We ran optB88-vdW on ordered CdS0.25Se0.25Te0.5 in No. 6 ((001)-plane biaxial strain: -1.2%) and found that its average volume per atom is 31.9 Å^3/atom.
We ran PBE+D3 on GaSb-I (under uniaxial strain of -0.8% in the [001] direction) and found that its average volume per atom is 29.6 Å^3/atom.
We ran MACE-MPA-0 (machine-learned potential) on ordered Sc0.6Al0.4N in No. 12 and found that its average volume per atom is 10.3 Å^3/atom.
We ran PET-MAD-S 1.6 (machine-learned potential) on In4AlN5 in R3m and found that its E_f is -0.34 eV per atom.
We ran PBEsol on Ta3V3C2N in No. 143 (lattice parameters set to Ta3Nb3C2N values) and found that its calculated electronic band gap is 0.00 eV.
When TiSi3O8 in No. 12 is calculated with PBE0, the calculated electronic band gap is 4.37 eV.
When Pb2SnTiO6 in No. 225 ((001)-plane biaxial strain: -1.5%) is calculated with r²SCAN+SOC, the average volume per atom is 12.6 Å^3/atom.
When δ-FeSe is calculated with SCAN, the magnetic moment per atom is 1.43 Bohr magnetons per atom.
We ran PBE on CdMnO2 in R-3m (+0.75% biaxial strain in the (0001) plane) (remark: not the ground state) and found that its unit-cell edge length a is 3.289 Å, its lattice constant c is 15.98 Å, its mass density is 6.634 g/cm3, its mean NN distance is 2.280 Å, its shortest Mn nearest-neighbour distance is 2.239 Å and its longest Mn–neighbour distance in the first coordination sphere is 2.239 Å.
When TaHfC2 in No. 187 is calculated with r2SCAN, the E_f is -0.31 eV per atom.
We ran PBE0@PBE on WO2Cl2 in No. 26 (under uniaxial strain of -3% in the [100] direction) and found that its calculated electronic band gap is 3.97 eV. As measured, unstrained WO2Cl2 (Cc) has a band gap of 2.8 eV (UV-vis diffuse reflectance).
When AuCo2Sn in P-6m2 is calculated with SevenNet-l3i5 (machine-learned potential), the G_Hill is 26.98 GPa, the Young's modulus (Voigt–Reuss–Hill average) is 75.71 GPa, the elastic stiffness coefficient c11 is 155.8 GPa, the elastic stiffness coefficient c12 is 134.9 GPa, the elastic stiffness coefficient c13 is 93.26 GPa and the elastic stiffness coefficient c33 is 214.8 GPa.
When δ-AuSn in P63/mmc (-4.5% biaxial strain in the (11-20) plane) is calculated with PBEsol (remark: without LO-TO splitting), the highest-frequency Γ mode without LO–TO splitting is 211 1/cm.
When Al7Ga2P3As6 in No. 8 (under uniaxial strain of -3% in the [100] direction) is calculated with LDA, the effective mass of electrons is 0.34 m₀.
We ran r2SCAN on YSc2In3N6 in No. 107 and found that its E_f is -0.98 eV per atom.
We ran PBEsol on Co3Pd2Ge2Si3 in Cmmm (on the lattice of Ru3Pd2Ge2Si3) and found that its mean NN distance is 2.498 Å and its average Co-site bond length (8 nearest neighbors) is 2.528 Å.